Simulation summary

Compound	Symmetry	Case	Functional	Remark	Result	experiment
trigonal CaK2Se2	P-3m1, trigonal	-	r2SCAN+D3(BJ)	doubtful: it includes the strain energy of another functional's geometry	formation energy -1.58 eV atom⁻¹	-
tetragonal V5Ru4Pt	P4/mmm, tetragonal	-	r2SCAN meta-GGA	-	magnetization M 0.60 Bohr magnetons per atom	-
Ti2PdS6	P-1	-	SevenNet-0+D3(BJ) (machine-learned potential)	-	bulk modulus B 59 GPa	-
monoclinic K4CdZnSn2	C2/m, monoclinic	-	DFT-LDA	-	formation energy -0.21 eV atom⁻¹	-
tetragonal MgVRh4Ga2	P4/mmm, tetragonal	-	BEEF-vdW	-	magnetization M 0.11 Bohr magnetons per atom	-
tetragonal La2TiN2S2	I4/mmm, tetragonal	-	r2SCAN meta-GGA	-	volumetric mass density 5.628 g cm⁻³; average nearest-neighbor distance 2.373 angstrom; unit-cell parameter a 4.091 angstrom; unit-cell parameter c 14.73 angstrom; average distance from the S site to its first coordination shell 2.552 angstrom	-
trigonal Ge3Si2C	P3m1, trigonal	-	GFN1-xTB (tight binding)	-	mean atomic volume 19.8 A^3/atom	-
tetragonal V2Cr3	I4/mmm, tetragonal	-	r2SCAN meta-GGA	-	DOS within ~0.2 eV of E_F 0.643 states/eV per atom	-
LiPrS2	R-3m	-	MACE-MPA-0 (machine-learned potential)	-	G_VRH 20.76 GPa; Young's modulus (Voigt–Reuss–Hill average) 53.55 GPa; C11 93.06 GPa; C12 33.34 GPa; C13 20.41 GPa; C33 60.67 GPa	-
orthorhombic CTe2	Pbcn, orthorhombic	under 1 GPa	r2SCAN+D3(BJ)	-	electron effective mass 0.54 mₑ	-
tetragonal ordered InP0.8Sb0.2	I-4m2, tetragonal	uniaxial [001] strain of -1.5%	PBE0	-	calculated energy band gap 1.37 eV	-
hexagonal FeWP2	P-6m2, hexagonal	-	MACE-MPA-0 (machine-learned potential)	-	formation energy -0.42 eV atom⁻¹	-
tetragonal Mn3Co4Si	P4/mmm, tetragonal	-	SevenNet-l3i5 (machine-learned potential)	doubtful: it relaxed to a cell whose proportions differ from the given one's by over 8%	mean atomic volume 11.0 A^3/atom	-
CsZnP	P-6m2	-2.4% uniaxial strain along [1-100]	r2SCAN+D3(BJ)	-	mean atomic volume 27.3 A^3/atom	-
In2Al4As3Sb3	P3m1	-	PET-OMAD-S+D3(BJ) (machine-learned potential)	-	G_VRH 26.05 GPa; Young's modulus (Voigt–Reuss–Hill average) 67.91 GPa; C11 95.10 GPa; C12 39.26 GPa; C13 34.22 GPa; C33 112.5 GPa	-
CIP	Pmmn	-	PET-OMat-S+D3(BJ) (machine-learned potential)	-	mean atomic volume 30.1 A^3/atom	-
L12 Pt3Al	-	(110) biaxial strain, ε = -0.8%	DFT-LDA	-	DOS within ~0.2 eV of E_F 0.662 states/eV per atom; average v_F 3.865 10⁵ m/s; elastic strain energy 2.626 meV per atom; mean in-plane stress σ_∥ (positive = tensile) -3.729 GPa	-
cubic Mn2PtIn	F-43m, cubic	-	MACE-MPA-0 (machine-learned potential)	-	formation energy -0.10 eV atom⁻¹	-
orthorhombic LaBi2	Cmcm, orthorhombic	-	SevenNet-l3i5 (machine-learned potential)	-	mean atomic volume 32.6 A^3/atom	-
rhombohedral Mg4Zn3O7	R-3m, rhombohedral	R-3m atomic arrangement with 43% mixed pairs	DFT (PBEsol)	-	mean atomic volume 9.5 A^3/atom	-
monoclinic Si3TeO8	C2, monoclinic	-	MACE-MPA-0 (machine-learned potential)	-	formation energy -2.49 eV atom⁻¹	-
rhombohedral InGaZnO4	R3m, rhombohedral	-	r2SCAN meta-GGA	-	calculated lowest direct bandgap 1.720 eV	InGaZnO4 (R-3m): band gap 3.27 eV (powder, optical gap)
trigonal RaSb2O6	P-31m, trigonal	-	HSE06 hybrid DFT	-	calculated lowest direct bandgap 4.709 eV	-
monoclinic In4SiO8	C2/m, monoclinic	lattice parameters set to Y4SiO8 values	DFT (PBEsol)	doubtful	hole effective mass (harmonic mean over directions) 5.299 mₑ	-